Calculations on cubic barium silicide (+0.5% uniaxial strain along [001]) with TASK yield a calculated direct band gap of 0.457 eV. When BaSi2 (Pnma) is measured, the smallest direct gap is 1.39 eV (film, 500 nm, 295 K, direct absorption edge from photocurrent spectrum).

With HSE06 hybrid DFT, we obtain for SrBrI (space group C2/m) a calculated direct band gap of 5.079 eV. Measurements on SrBrI (Pnma) find an optical gap of 5.7 eV (78 K).

Calculations on gamma-caesium lead triiodide (-2.4% uniaxial strain along [100], other dimensions held) with r2SCAN+rVV10 yield a calculated direct band gap of 2.856 eV.

With HSE06 hybrid DFT, we obtain for Pb2SnSTeSe (space group Imm2) a calculated direct band gap of 0.520 eV.

With r2SCAN meta-GGA, we obtain for AlBP2 (space group R3m) (at 3 GPa) a calculated direct band gap of 1.923 eV.

With TASK, we obtain for indium gallium yttrium nitride (InGaY2N4) (space group R3m) (+1.2% uniaxial strain along [11-20]) a calculated direct band gap of 1.634 eV.

With HSE06 hybrid DFT, we obtain for wurtzite beryllium monosulfide a calculated direct band gap of 6.272 eV.

With DFT-LDA, we obtain for strontium indium aluminum telluride (SrInAlTe4) (space group P4/nbm) a calculated direct band gap of 0.929 eV.